BaCo2P2 (I4/mmm): calculated and measured properties

Lattice constant c. Calculations give 12.36 Å with DFT (PBEsol). Experiment gives 12.391 Å, 12.412 Å (ThCr2Si2-type tetragonal, powder XRD) and 12.419 Å (ThCr2Si2 type, polycrystal, powder XRD Rietveld).

Debye temperature. Calculations give 383 K with r2SCAN meta-GGA. In the lab it is 359 K (ThCr2Si2-type tetragonal, ceramic, calorimetric, relaxation calorimetry).

Lattice constant a. Calculations give 3.741 Å with DFT (PBEsol). In the lab it is 3.799 Å.